Computed values

* monoclinic Pb2CdSn3S6 in C2/m, -3% uniaxial deformation along [100]: DFT (PBEsol) volume 23.6 Å³/atom
* cubic Ti2Ir in Fd-3m: SevenNet-l3i5 (machine-learned potential) lowest Γ-point phonon frequency excluding acoustic modes (imaginary reported as negative) 45.52 cm⁻¹
* rhombohedral Sr2SnI6 in R-3m: rev-vdW-DF2 hole eff. mass (directional harmonic avg.) 2.221 m_e
* tetragonal Fe5Ir4 in I4/mmm, strained +3.6% in shear between [110] and [001]: DFT (PBEsol) (remark: not the ground state) electronic DOS in a window of about ±0.2 eV centered on the Fermi energy 1.345 states/eV per atom, spin polarisation of the electronic states near the Fermi level 5.57 %, largest on-site spin moment 1.955 Bohr magnetons, total energy per atom referenced to zero strain 10.04 meV atom⁻¹, σ_shear 7.227 GPa
* monoclinic ordered Y2S0.5Se2.5 in C2/m: r2SCAN meta-GGA calculated min. direct gap 0.656 eV
* SrMg2Zn2 in I4/mmm: DFT (PBEsol) unit cell dimension a 4.417 Å, lattice constant c 12.02 Å, mass per unit volume 3.781 g/cm3, average nearest-neighbor distance ⟨d_NN⟩ 2.804 Å
* Sc5Co4Si in P4/mmm: r2SCAN meta-GGA Debye temperature from elastic constants 456.0 K
* tetragonal plutonium(IV) oxide in I41/amd: PBEsol+U calculated E_gap 1.71 eV; vs experimental value: PuO2 (Fm-3m): band gap = 2.8 eV (film, 295 K, optical absorption)
* SrPbHgO2Cl2 in Cm, on the lattice of BaPbHgO2Cl2: DFT (PBEsol) B_0 27 GPa
* tetragonal Ru3CoPtNi in P4mm: SevenNet-l3i5 (machine-learned potential) volume 13.4 Å³/atom
* monoclinic KAuCdS2 in P2/c, +1% [100] uniaxial strain, lateral dimensions fixed: vdW-DF electron band mass 0.45 m_e
* tetragonal MnPt6Ni in P4/mmm: DFT (PBEsol) E_form -0.19 eV/atom
* rhombohedral Ba2BiBr in R-3m: HSEsol B_0 22 GPa
* tetragonal CePt2Al2 in P4/nmm: SevenNet-0 (machine-learned potential) B_0 116 GPa
* BiAlPAs in Cm: HSE06 hybrid DFT calculated E_gap 0.50 eV
* orthorhombic zirconium monoboride in Pnma: r2SCAN+SOC volume 13.6 Å³/atom
* rhombohedral PtZr2S3Se3 in R3: DFT-LDA E_form -1.10 eV/atom
* SrMg2Cu in Cmcm: DFT-LDA (remark: doubtful: it includes the strain energy of another functional's geometry) E_form -0.09 eV/atom
* tetragonal U2PtC2 in I4/mmm: DFT (PBEsol) B_0 187 GPa
* tetragonal La5Cd2Sn in I4/mcm, (001) biaxial strain, ε_∥ = -3.6%, ε_⊥ = 0: mBEEF electronic DOS in a window of about ±0.4 eV centered on the Fermi energy 1.163 states/eV per atom
* Ag3Pd2Sn in C2, at 7.5 GPa: DFT (PBEsol) volume 15.8 Å³/atom
* Zr6RuRh in I4/mmm: HSE06 hybrid DFT volume 20.1 Å³/atom
* monoclinic PbGe2Si3N8 in Pm: r2SCAN meta-GGA mass per unit volume 5.373 g/cm3, average nearest-neighbor distance ⟨d_NN⟩ 1.782 Å, unit cell dimension a 7.846 Å, cell parameter along the b axis 3.051 Å, lattice constant c 8.023 Å, lattice angle β of the conventional cell 118.0 °
* tetragonal potassium uranate in I4/mmm, (100) biaxial strain, ε_∥ = +3%, ε_⊥ = 0: r2SCAN meta-GGA average nearest-neighbor distance ⟨d_NN⟩ 2.272 Å, min. O–1NN distance 1.924 Å, first-shell O bond distance (max.) 2.235 Å